Calculated properties

GGA-PBEsol run on hexagonal FeNiRh2(11-20) surface in P-6m2, hexagonal, 5.2 Å thick layer (remark: doubtful) finished: average nearest-neighbour interatomic distance = 2.369 Å, slab thickness between the outermost nuclei = 3.940 Å, shortest interatomic contact = 2.270 Å
GGA-PBE run on tetragonal aluminum phosphate(100) surface in I-4, tetragonal, 7.6 Å thick layer (remark: doubtful: it includes the strain energy of another functional's geometry) finished: E_surf = 1.02 J/m²
SevenNet-0+D3(BJ) (machine-learned potential) run on rutile SnO2 in P42/mnm, (001) surface, 6.4 Å film finished: E_surf = 1.88 J/m²
PET-OMat-S (machine-learned potential) run on face-centered cubic palladium, point defect V_{Pd}^×, 27-atom cell, μi = μi(pure element) finished: energy of formation = 1.15 eV; vs expt.: Pd (fcc, Fm-3m): vacancy formation energy 1.85 eV
HSE06@PBE run on orthorhombic Al2AsGaP2(010) surface in Imm2, orthorhombic, 11.7 Å thick layer finished: calculated minimum direct band gap = 2.320 eV
r2SCAN+SOC run on A15 Ta3Ge in Pm-3n finished: near-Fermi-level density of states (DOS, window half-width ≈ 0.4 eV) = 0.823 states/eV per atom
r2SCAN+D4 run on trigonal ordered Cd0.5Hg0.5Se(11-20) surface in P3m1, trigonal, 8.8 Å thick layer (remark: doubtful: it includes the strain energy of another functional's geometry) finished: E_surf = 0.30 J/m²
r2SCAN+D3(BJ) run on rhombohedral As2Cu4Sr in R-3m, rhombohedral, point defect Se_{As}, 1 out of 8 finished: near-Fermi-level density of states (DOS, window half-width ≈ 0.4 eV) = 0.198 states/eV per atom
r²SCAN run on zinc-blende GaP in F-43m, (110) surface, 5.8 Å film finished: CBM depth below vacuum = 5.02 eV; vs expt.: electron affinity 3.74 eV ((110) face, photoemission ionisation energy less the band gap)
DFT-LDA run on trigonal C2GeSi2Sn in P3m1, trigonal, point defect N_{C} (next to 3 Si and 1 Sn), 1 out of 8 finished: near-Fermi-level density of states (DOS, window half-width ≈ 0.4 eV) = 0.104 states/eV per atom
GGA-PBE run on tetragonal Al2GaInN4 in P-42m, tetragonal, point defect Zn_{Al}, 25% Zn substitution finished: cell parameter a = 4.647 Å, unit cell dimension c = 4.584 Å, average nearest-neighbor distance at the 4-coordinate dopant site = 2.037 Å, relative change in volume per atom = 1.935 %
DFT-LDA run on Mo2S3Te in P3m1, neutral S interstitial, 24-atom cell finished: calculated E_LUMO − E_HOMO = 0.000 eV
MACE-MPA-0 (machine-learned potential) run on monoclinic PtSnTe4 in P2/m, monoclinic, point defect V_{Te}^× (next to 2 Pt and 1 Sn), 24-atom cell, μi = μi(pure element) (remark: doubtful: it includes the strain energy of another functional's geometry) finished: energy of formation = 0.98 eV
DFT-LDA run on Au2Ga2In, (0001) thin film, film thickness ~13 Å, plane indexed on the ordered lattice finished: near-Fermi-level density of states (DOS, window half-width ≈ 0.2 eV) = 0.355 states/eV per atom
SevenNet-l3i5+D3(BJ) (machine-learned potential) run on 1T-hafnium disulfide in P-3m1, trigonal, atomically thin sheet, 3-layer stack finished: cleaving energy = 0.40 J/m²
r²SCAN run on monoclinic ordered Hg0.4Zn0.6S in Cm, monoclinic, point defect V_{S}^× (site 4 of 5), calculated in a cell of 30 atoms finished: average displacement of first-nearest-neighbor atoms away from the defect site = -0.069 Å, maximum host-atom displacement = 1.506 Å
GGA-PBE run on TaWGe2Si2, (100) film, about 8 Å thick (on the ordered crystal's own axes), with Pt for the outermost Ge finished: near-Fermi-level density of states (DOS, window half-width ≈ 0.2 eV) = 0.667 states/eV per atom
PBE+D3(BJ) run on tetragonal AsGa3N2(100) surface in I-4m2, tetragonal, 7.0 Å thick layer finished: electron work function = 4.02 eV
PET-OMat-S (machine-learned potential) run on IrPd in R-3m finished: mean atomic volume = 14.8 Å^3/atom
PET-OMat-S+D3(BJ) (machine-learned potential) run on defect chalcopyrite cadmium indium telluride in I-4, tetragonal finished: mean atomic volume = 34.8 Å^3/atom; vs expt.: volume 34.10 Å³/atom (diffraction)
r²SCAN run on CaI2 in Pnnm, (001) surface, 13.7 Å film finished: E_surf = 0.29 J/m²
GGA-PBEsol run on Cd2HgSeTe2 in P3m1, (11-20) surface, 4.5 Å film finished: IP = 5.33 eV
r²SCAN run on Al8S3SeTe4, point defect V_{Al}^× (site 3 of 4) in a sheet, calculated in a cell of 32 atoms (remark: doubtful) finished: total magnetization of the cell = 0.333 μ_B, largest atomic spin magnetic moment = 0.071 μ_B
r2SCAN+D3(BJ) run on NbMoSe4 in P-6m2, In substituting for Mo, 1 in 4 finished: energy of substitution = 3.80 eV
Tersoff (force field) run on hexagonal diamond silicon in P63/mmc, hexagonal finished: mean atomic volume = 20.0 Å^3/atom; vs expt.: Si (Fd-3m): volume 20.02 Å³/atom (diffraction)
GGA-PBE run on trigonal FeNiPt in P3m1, trigonal finished: cell parameter a = 2.673 Å, unit cell dimension c = 6.362 Å, density ρ = 13.06 g/cm³, average nearest-neighbour interatomic distance = 2.547 Å, shortest interatomic contact = 2.483 Å
PBE+D3(BJ) run on trigonal ordered MoS1.25Te0.75 in P3m1, trigonal, point defect P_{S} (site 1 of 5), 1 out of 20 finished: energy of substitution = 1.45 eV
non-SCC DFTB+LJ (tight binding) run on w-BN in P63mc, (10-10) surface, 19.9 Å film finished: calculated band gap = 4.25 eV; vs expt.: bulk BN (hexagonal, P63/mmc): band gap 5.8 eV (298 K)
MACE-MPA-0 (machine-learned potential) run on TaWMo in I4mm finished: mean atomic volume = 16.5 Å^3/atom
BLYP run on orthorhombic CHfN2Ti2 in Imm2, orthorhombic (remark: doubtful: it includes the strain energy of another functional's geometry) finished: heat of formation = -1.60 eV per atom
GGA-PBE run on In4GaSb5 in Cm, (010) surface, 9.3 Å film finished: average nearest-neighbour interatomic distance = 2.792 Å, slab thickness between the outermost nuclei = 7.691 Å, shortest interatomic contact = 2.676 Å
GGA-PBE run on rhombohedral nickel monoaluminide in R-3m, rhombohedral, point defect Ge_{Al}, 1 out of 16 finished: energy of substitution = 0.51 eV